First-principles data

rigid-ion Morse (force field) run on rhombohedral TiSc2BaO6 (R32), at a pressure of 5 GPa finished: volume per atom = 12.7 Å³/atom
DFT (PBE) run on Au (Im-3m) (remark: doubtful) finished: volume per atom = 18.0 Å³/atom [experimental value: Au (Fm-3m): volume 16.88 Å³/atom (293 K, diffraction)]
optB88-vdW run on rhombohedral tin monocarbide (R3m) finished: volume per atom = 18.4 Å³/atom
r2SCAN+rVV10 run on cubic TiSnO3 (Pm-3m) finished: volume per atom = 11.9 Å³/atom
DFT (PBE) run on orthorhombic VTi2HfS8 (Pmmm) finished: volume per atom = 20.3 Å³/atom
SevenNet-0 (machine-learned potential) run on cubic perovskite strontium zirconium oxide finished: volume per atom = 14.8 Å³/atom [experimental value: SrZrO3 (Pnma): volume 13.79 Å³/atom (diffraction)]
DFT-LDA run on orthorhombic GeSb2Se2Te2 (Imm2) finished: volume per atom = 27.9 Å³/atom
DFT (PBEsol) run on InAlN2 (P3m1), +3% uniaxial strain along [0001] finished: volume per atom = 13.1 Å³/atom